Simulation summary

Compound, Symmetry, Case, experiment, Theory, Result
SrCuPF, P4/mmm, -, -, r2SCAN+rVV10, theoretical density 5.04 g/cm3; energy relative to competing phases 1 meV/atom; E_coh 4.66 eV atom⁻¹; density of states at the Fermi level 0.26 per eV per atom
In₃GeO₆, R3̄, -, -, r2SCAN, theoretical density 6.77 g/cm3; energy relative to competing phases 132 meV/atom; E_coh 4.48 eV atom⁻¹; density of states at the Fermi level 0.09 per eV per atom
LaCu2Ga8, I4/mmm, -, -, r2SCAN, modulus of elasticity in shear 39 GPa; E 101 GPa
CsSnBi, P3m1, -, -, r2SCAN+rVV10, theoretical density 6.00 g/cm3; energy relative to competing phases 13 meV/atom; E_coh 2.62 eV atom⁻¹
K3Pb5ThF17, P1, (10-1) surface, -, r2SCAN, specific surface energy 0.4 J/m²
KNbO3, R-3, -, KNbO3 (P4mm): volume = 12.98 Å³/atom (diffraction), r2SCANh, mean atomic volume 15 Å³/atom
Ti₂Co₂SnTe, I4̄2d, -, -, r2SCAN+rVV10, E_f -0.6 eV atom⁻¹
PbSnPoTe, R3m, -, -, r2SCAN+rVV10, K_0 36 GPa
Ag₂CdSiS₄, I4̄2m, -, "Ag2CdSiS4 (Pmn21): band gap = 2.56 eV (powder, diffuse reflectance)", HSE06, calculated E_gap 2.1 eV
Ca₅Ir₃O₁₂, P6̄2m, -, -, r2SCAN, K_0 135 GPa
Cu3SiS4, I-42m, -, -, "phonons alone in r2SCAN, at 300 K", "r2SCAN electron mean free path at 300 K, including any spin-orbit correction 3.9 nm; r2SCAN electron-phonon resistivity at 300 K, SOC-corrected where applicable 59.51 μΩ·cm"
Rb₂Li₂Mg₃H₅F₅, Immm, -, -, r2SCAN+rVV10, net spin moment 0.0 Bohr magnetons per atom
CdZn₂MoN₄, Pmn2₁, -, -, HSE06, calculated E_gap 3.1 eV
Na₂NiTiO₄, P2/m, (111) surface plane, -, r2SCAN, valence band maximum below the vacuum level 4.2 eV
SmPd4Au4, I4/mmm, -, -, r2SCAN, mean atomic volume 17 Å³/atom
Ga₄AsN₅, Pm, without spin polarization, -, r2SCAN+rVV10, theoretical density 5.79 g/cm3; E_coh 4.39 eV atom⁻¹